[DFT-r2SCAN] Ga2NiPtSr [P4/nmm], neutral nickel on the gallium site (4-fold site), vs. pure elements, 30 atoms/cell: formation energy = 1.4 eV
[r²SCAN+rVV10] Ge3BiGaTe6 [Cm], neutral interstitial copper atom, vs. pure elements, 33 atoms/cell: formation energy = 0.6 eV
[DFT-r2SCAN] MnAg2GeS4 [I-4], neutral interstitial copper atom, simulation box of 32 atoms: theoretical widest gap near the Fermi level = 0.804 eV, theoretical gap between filled and empty levels = 0.000 eV
[DFT-r2SCAN] ZnAg2Sr5 [Fmmm], strontium-site potassium (9-fold site), substituted fraction x = 1/20: density of states within about 0.4 eV of the Fermi level = 0.717 states/eV per atom
[MGGAC] ordered GaP0.5Sb0.5, (010) thin film, ~7 Å thick ({11-20} of the parent hexagonal lattice): work function = 4.8 eV
[DFT-HSE06] SnCuScS3 [Cmc2_1]: theoretical widest gap near the Fermi level = 1.968 eV, theoretical gap between filled and empty levels = 1.968 eV
[BEEF-vdW] Ni3Cu [R-3m], (11-20) surface, 3.7 Å film (remark: doubtful: it includes the strain energy of another functional's geometry): surface energy = 2.0 J/m2
[DFT-PBEsol] L21 SnNiRh2: volume = 14 Å³/atom [expt.: volume = 14.44 Å³/atom (diffraction)]